DFT results

crystal & space group & case & expt. & theory & volume per atom [Å³ per atom] \\
\hline
rhombohedral LaCuO$_3$ & - & +2.4% uniaxial strain parallel to [11-20] & unstrained LaCuO3 (R-3c): volume 11.54 Å³/atom (diffraction) & MACE-MPA-0 (machine-learned potential) & 12 \\
hexagonal WSi$_2$ & P6$_2$22, #180 & +0.8% uniaxial strain parallel to [11-20] & unstrained WSi2 (I4/mmm): volume 13.48 Å³/atom (diffraction) & PET-MAD-S 1.6 (machine-learned potential) & 13 \\
HfNi$_4$Au & F-43m, #216 & - & - & DFT-PBEsol & 13 \\
AlB3P4 & Cm & +1.6% biaxial strain in the (010) plane & - & DFT-r2SCAN & 14 \\
ordered AuMg$_{0.5}$Zn$_{0.5}$ & P4/mmm, #123 & - & - & DFT (LDA) & 16 \\
Cu2ZnSnS4 & I-4 & - & volume 20.02 Å³/atom (293 K, diffraction) & HSE12s & 20 \\
half-Heusler ZrPtSn & - & - & - & BEEF-vdW & 22 \\
Zn4Pd2GaAl & P-6m2 & - & - & DFT-PBEsol & 15 \\